Computed values

* rutile-type PdF2 in P42/mnm: r²SCAN volume 14.0 Å³ per atom [experiment: volume = 13.87 Å³/atom (diffraction)]
* intermetallic Hf2NbIn in Fm-3m: r²SCAN volume 20.5 Å³ per atom
* CaAgSi2 (calcium silver silicide) in Cmcm: r²SCAN volume 19.8 Å³ per atom
* Zr2Co6C in Fm-3m: r²SCAN volume 11.6 Å³ per atom